First-principles data

When CePt2Zn3 (P6/mmm) (-1% biaxial strain in the (0001) plane) is calculated with TASK, the density of states within about 0.2 eV of the Fermi energy is 1.045 states/eV per atom, the spin polarisation of the electronic states near the Fermi level is 60.41 % and the maximum local spin moment is 0.716 Bohr magnetons. We ran DFT (PBEsol) on ordered Al₂S₂Se₀.₅Te₀.₅ (C2/m, no. 12) (in the unit cell of Ga₄S₄SeTe) and found that its reflectance (589 nm) is 45.82 %, its refractive index n (λ = 589 nm) is 3.700, its absorption index k at 589 nm is 2.286, its refractive index n (λ = 193 nm) is 1.733 and its absorption index k at 193 nm is 2.299. When CaPtN (P4₂/mmc, no. 131) is calculated with SevenNet-l3i5 (machine-learned potential) (remark: without LO-TO splitting), the highest phonon wavenumber at q = 0 (without LO–TO splitting) is 831 cm^-1. We ran r2SCAN meta-GGA on FeRh₂S₄ (P-1, no. 2) and found that its density of states within about 0.4 eV of the Fermi energy is 0.260 states/eV per atom and its maximum local spin moment is 3.301 Bohr magnetons. When AlInS₃ (R3m, no. 160) is calculated with TASK, the mh* (harmonic average over directions) is 0.761 mₑ. We ran PET-OMat-S (machine-learned potential) on cubic barium disilicide and found that its atomic volume is 25.9 A^3/atom. In experiments on BaSi2 (P-3m1), the volume is 25.20 Å³/atom (diffraction). When YZrTiNi₉ (R3m, no. 160) ((0001) in-plane biaxial strain of +2%) is calculated with vdW-DF-C09, the density of states within about 0.4 eV of the Fermi energy is 1.118 states/eV per atom. We ran r2SCAN+rVV10 on ordered Zr₀.₂Ti₀.₈Se₂ (P-3m1, no. 164) (P = 4 GPa) and found that its density of states within about 0.4 eV of the Fermi energy is 0.292 states/eV per atom. We ran r2SCAN meta-GGA on NbGaF₃ (Pm-3m, no. 221) and found that its formation energy per atom is -1.75 eV/atom. We ran r2SCAN meta-GGA on Ti₂V₂CN₃ (Cmmm, no. 65) (uniaxially strained by +3.6% along [001], zero transverse strain) (remark: doubtful) and found that its E(ε) − E(0) is 18.93 meV per atom. We ran GFN1-xTB (tight binding) on ordered Ge₀.₈₇₅Si₀.₁₂₅C (R3m, no. 160) (P = 1 GPa) and found that its density of states within about 0.4 eV of the Fermi energy is 0.189 states/eV per atom. When MoPd₇ (I4/mmm, no. 139) ((100) in-plane biaxial strain of -2.25%) is calculated with r2SCAN+SOC, the density of states within about 0.2 eV of the Fermi energy is 0.837 states/eV per atom.